Computed values

Task: estimate the DFT-HSE06 result for Sr3Ir2O7 (space group P2/c).
Answer: theoretical direct gap Eg^dir 1.34 eV
In the lab, Sr3Ir2O7 (I4/mmm) shows a smallest direct gap of 0.3 eV (single crystal, 10 K, optical conductivity from ab-plane reflectivity).

Task: estimate the Eliashberg theory (on r2SCAN's linear response, with PBEsol's spin-orbit correction) result for Hf5N4 (space group R-3m).
Answer: Sommerfeld constant from r2SCAN with any spin-orbit coupling correction included 19.91 mJ/(mol K²), anisotropic Migdal–Eliashberg critical temperature Tc (r²SCAN, SOC-corrected where applicable) 10.9 K, electron-phonon coupling strength 0.97, superconducting Tc within the isotropic approximation to Eliashberg theory 10.4 K, r2SCAN Fermi-surface spread of the superconducting gap Δk, including any spin-orbit correction 33 % and intrinsic London penetration depth from r²SCAN, with any correction for spin-orbit coupling 81 nm

Task: estimate the DFT-r2SCAN result for Sr4FeO6 (space group R-3c).
Answer: atomic volume 14.5 A^3/atom

Q: What does r2SCAN, harmonic give for Sc3GaN2 (space group P63/mmc) (element: Ga, at: M)?
A: The single-axis r.m.s. atomic displacement √⟨u²⟩ of Ga at T = 0 K (r2SCAN meta-GGA) is 0.0544 Å and the single-axis r.m.s. atomic displacement √⟨u²⟩ of Ga at T = 298 K (r2SCAN meta-GGA) is 0.143 Å.

Task: estimate the DFT-r2SCAN result for La3Pd6Ga2 (space group Im-3m).
Answer: incompressibility 78 GPa

Task: estimate the r2SCAN, intrinsic part, bands filled at 300 K result for La4Bi2O (space group I4/mmm).
Answer: SHC for spin along the spin-current direction (r2SCAN) 17 ħ/e S/cm and σSH (r2SCAN) -161 ħ/e S/cm

Task: estimate the DFT-r2SCAN result for Mg2HgN2 (space group I4/mmm).
Answer: modulus of rigidity (G) 58 GPa and elastic modulus 148 GPa

Q: What does DFT-r2SCAN give for the (1-20) surface of Hf7N8 (space group P-1)?
A: The E_surf is 1.61 J/m^2.

Task: estimate the r2SCAN+DMFT at 600 K with a fixed double counting result for ErFe2Co2B (space group Cmm2).
Answer: resistivity change with the assumed scattering rate scaled by 0.1 12 % and electronic thermal conductivity κe in the paramagnetic state at 600 K from DMFT 13.6 W/m-K

Task: estimate the r2SCAN+DMFT at 600 K with a fixed double counting result for HoFe2B2 (space group I4/mmm).
Answer: resistivity change with the assumed scattering rate scaled by 0.1 40 % and electronic thermal conductivity κe in the paramagnetic state at 600 K from DMFT 18.3 W/m-K

Task: estimate the r2SCAN+rVV10 result for LaBiS3 (space group P21/m).
Answer: net spin moment 0.00 μB/atom

Q: What does DFT-r2SCAN give for Pu2Ga3Al (space group P63/mmc)?
A: The modulus of rigidity (G) is 52 GPa and the elastic modulus is 129 GPa.